crystal & space group & theory & formation energy [eV per atom] & experiment \\
\hline
Ba$_{3}$Sb & C2/m, no. 12 & r2SCAN+rVV10 & -0.81 & - \\
Li$_{3}$BC$_{2}$ & C2/m, no. 12 & vdW-DF-cx & -0.16 & - \\
Cs$_{5}$CuNi$_{2}$Al$_{2}$O$_{10}$ & P1, no. 1 & HSE06 hybrid DFT & -1.70 & - \\
HgSbTeO$_{6}$ & P312, no. 149 & r2SCAN+rVV10 & -1.05 & - \\
hexagonal ZrSc2NaO2N2 & P63/mmc, No. 194 & r2SCAN+rVV10 & -2.63 & - \\
SrTcO3 & Pm-3m & r2SCAN meta-GGA & -2.42 & - \\
LuB$_{3}$O$_{6}$ & Cc, no. 9 & r2SCAN meta-GGA & -2.88 & - \\
monoclinic titanium monoxide & - & r2SCAN meta-GGA & -2.75 & formation enthalpy -542.6 kJ/mol (298 K, Kubaschewski thermochemical tables) \\
TlIn(PO$_{4}$)(OH) & Pna2$_{1}$, no. 33 & HSE06 hybrid DFT & -1.76 & - \\
CuVO$_{2}$ & C2/m, no. 12 & r2SCAN+U & -1.80 & - \\
NaSi$_{2}$ & P$\bar{3}$m1, no. 164 & r2SCAN meta-GGA & 0.05 & - \\
Pt$_{4}$Zn$_{3}$Al & I4/mmm, no. 139 & r2SCAN meta-GGA & -0.75 & - \\
SrNi$_{2}$P$_{2}$ & I4/mmm, no. 139 & r2SCAN meta-GGA & -0.87 & - \\
K$_{4}$LiMgTaNiAs$_{4}$ & I222, no. 23 & r2SCAN meta-GGA & -0.64 & - \\
TlSbO2 & C2/c & r2SCAN meta-GGA & -1.19 & - \\
Al$_{2}$Ti$_{2}$SnGeSiO$_{13}$ & P3, no. 143 & r2SCAN meta-GGA & -2.78 & - \\
ScSbSe3 & R3m & r2SCAN meta-GGA & -1.08 & - \\
KNi2In9 & P6/mmm & r2SCAN meta-GGA & -0.20 & - \\
K$_{3}$CoO$_{4}$ & I$\bar{4}$2m, no. 121 & r2SCAN+U & -1.29 & - \\
SiSeS & I4$_{1}$/a, no. 88 & r2SCAN meta-GGA & -0.62 & - \\
NbSe$_{2}$ (niobium diselenide) & P6$_{3}$/mmc, no. 194 & vdW-DF-cx & -0.88 & - \\
HfSi$_{2}$O$_{3}$N$_{2}$ & Cm, no. 8 & r2SCAN meta-GGA & -2.42 & - \\
Zr3BN & Cmcm & r2SCAN meta-GGA & -1.07 & - \\
AlB2-type titanium diboride & P6/mmm, no. 191 & r2SCAN meta-GGA & -1.11 & formation enthalpy -72 kcal/mol (298 K) \\